Li2NbBiO6 (R-3), 1 + 1 superlattice by PBE -> computed band-gap energy 1.3 eV
A-type Y₂O₃ by revPBE -> computed band-gap energy 4.3 eV [experiment: Y2O3 (cubic, Ia-3): band gap 5.6 eV]
ordered Ge₀.₅Si₀.₅O₂ (Pmn2₁) by WC -> computed band-gap energy 3.0 eV
TiSeTe, sheet, two layers, parallel, Se over Se by PBE+D3(BJ) -> computed band-gap energy 0.0 eV
TiGe (F4̄3m) by HSE03 -> computed band-gap energy 0.7 eV
ordered MoS₀.₅Se₀.₅Te (P3m1) by PBEsol -> computed band-gap energy 0.4 eV
ordered ZrSn₀.₅Si₀.₅O₄ (I4̄m2) by PBE -> computed band-gap energy 3.4 eV
ordered Ba₀.₅Sr₀.₅O₂ (P4/mmm), 1 + 1 superlattice by PBE+D3 -> computed band-gap energy 2.7 eV
ordered W₀.₅Mo₀.₅Se₀.₅S₀.₅Te (P3m1), 1 + 1 superlattice by LDA -> computed band-gap energy 0.4 eV
Li₂VS₂ (Fmm2) by PBEsol -> computed band-gap energy 0.0 eV
ordered Mo₀.₅W₀.₅S₀.₅Se₁.₅ (P3m1), 1 + 1 superlattice by HSE03 -> computed band-gap energy 1.0 eV
BaCaZrNbO₆ (Amm2), 2 + 2 superlattice by LAK -> computed band-gap energy 0.0 eV
HfMoCN (P-3m1), 2 + 2 superlattice by LDA -> computed band-gap energy 0.0 eV
Bi₂SeTe₂, sheet, two layers, parallel, Te over Te by HSEsol -> computed band-gap energy 0.8 eV
CoNiGeSi (Pm) by r2SCAN -> computed band-gap energy 0.0 eV
W₂TiRuIr₄ (Pmm2), 1 + 1 superlattice by PBE -> computed band-gap energy 0.0 eV
KLaHfTiO₆ (Pmm2), 2 + 2 superlattice by optB88-vdW -> computed band-gap energy 2.2 eV
TlAlSeTe (R3m) by LDA -> computed band-gap energy 0.0 eV
Ruddlesden–Popper Li₂SrTa₂O₇ (I4/mmm) by revPBE -> computed band-gap energy 2.2 eV [experiment: band gap 3.9 eV (powder, diffuse reflectance)]
WS2, sheet by LDA -> computed band-gap energy 2.0 eV
ZrBr₄ (P2/c) by HSE06@PBE -> computed band-gap energy 4.1 eV
ordered NaTa₀.₅Nb₀.₅O₃ (Pmm2), 1 + 1 superlattice by GW (G0W0@PBE) -> computed band-gap energy 3.6 eV
ordered Mg₀.₅Zn₀.₅S (P3m1) by PBEsol -> computed band-gap energy 2.4 eV
InScSTe2, sheet by PBE+D3(BJ) -> computed band-gap energy 0.3 eV